First-principles data

Q: What does HSEsol give for BiIn2GaO6 (#146)?
A: The calculated minimum vertical band gap is 3.539 eV.

Q: What does PET-OMat-S (machine-learned potential) give for In2AsSb (#166)?
A: The mean atomic volume is 26.2 Å³ per atom.

Q: What does PBE give for rock-salt titanium carbide (#225) (at 8 GPa)?
A: The DOS near E_F (about ±0.2 eV) is 0.147 states/eV per atom.

Q: What does PBEsol give for Sr3Nb2S7 (C2/m) (remark: doubtful)?
A: The DOS near E_F (about ±0.4 eV) is 0.272 states/eV per atom.

Task: estimate the LDA result for a sheet of CrOBr.
Answer: magnetization M 1.00 μB per atom

Task: estimate the PBE result for TaNbSb2O10 (Pm).
Answer: ⟨d_NN⟩ (Sb site, 5-fold coordination) 1.977 angstrom

Q: What does PBEsol give for WMoZn12 (#166) (-4.5% biaxial strain in the (0001) plane, other dimensions held)?
A: The largest atomic spin magnetic moment is 0.000 Bohr magnetons.

Q: What does HSE06@PBE give for cadmium sulfide (CdS) (#194) (+1% uniaxial strain along [11-20])?
A: The calculated minimum vertical band gap is 1.617 eV.
Measurements on unstrained CdS (P63mc) find a band gap of 2.4 eV (295 K).

Task: estimate the optB88-vdW result for ScGaO3 (#62) (remark: doubtful: it includes the strain energy of another functional's geometry).
Answer: heat of formation -2.91 eV per atom

Q: What does rVV10 give for L12 Pt3Pb?
A: The mean atomic volume is 18.1 Å³ per atom.
In the lab, it shows a volume of 16.71 Å³/atom (diffraction).

Q: What does PBEsol give for IrNi3Ge2Si2 (#6) (+4.5% biaxial strain in the (100) plane)?
A: The longest Ge bond length in the first coordination shell is 2.867 angstrom and the strain perpendicular to the (100) plane is -3.974 %.

Q: What does GW (G₀W₀@LDA) give for HZO (HfZrO4) (#115) (-3% uniaxial strain along [001], other dimensions held)?
A: The calculated minimum vertical band gap is 5.908 eV.

Task: estimate the PBE result for fluorite cadmium fluoride.
Answer: mean atomic volume 13.7 Å³ per atom
As measured, CdF2 (Fm-3m) has a volume of 13.03 Å³/atom (diffraction).

Task: estimate the PBE result for CoNiAl2 (P4/mmm) (remark: doubtful: it includes the strain energy of another functional's geometry).
Answer: heat of formation -0.57 eV per atom

Task: estimate the PBE result for NaAsSeTe (#156).
Answer: calculated minimum vertical band gap 0.677 eV

Q: What does EAM (force field) give for Fe2CoPt5Ni2 (#99) (-1% biaxial strain in the (100) plane)?
A: The total energy per atom referenced to zero strain is 2.143 meV atom⁻¹ and the ⟨σ_∥⟩ (tension positive) is -2.689 GPa.

Q: What does PBE give for SrPbNb2O6 (#123) (+3% biaxial strain in the (001) plane)?
A: The mean atomic volume is 14.1 Å³ per atom.

Task: estimate the PET-MAD-S 1.6 (machine-learned potential) result for In3BP4 (P-43m) (at 0.5 GPa).
Answer: mean atomic volume 21.3 Å³ per atom

Q: What does CHGNet 0.3.0 (machine-learned potential) give for PbMgSeTe (#156) (at 3 GPa)?
A: The mean atomic volume is 31.4 Å³ per atom.

Task: estimate the PBE result for LaFeO2S (#123).
Answer: mean atomic volume 14.5 Å³ per atom

Q: What does CHGNet 0.3.0+D3(BJ) (machine-learned potential) give for tin dioxide (SnO2) (#186) (+3% biaxial strain in the (0001) plane)?
A: The mean atomic volume is 13.1 Å³ per atom.
Experimentally, unstrained SnO2 (P42/mnm) has a volume of 11.91 Å³/atom (diffraction).

Q: What does PBE give for a nanosheet of molybdenum disulfide (MoS2) (+1% uniaxial strain in its plane, at right angles to a shortest lattice vector) (remark: without LO-TO splitting)?
A: The highest-frequency Γ mode without LO–TO splitting is 457 cm^-1.

Task: estimate the PBEsol result for a sheet of MgCdCl4 (-2% uniaxial strain in its plane, at right angles to a shortest lattice vector).
Answer: VBM depth below vacuum 7.87 eV

Q: What does PBE give for RbPbF3 (Pm-3m) (at 2 GPa)?
A: The calculated minimum vertical band gap is 2.858 eV.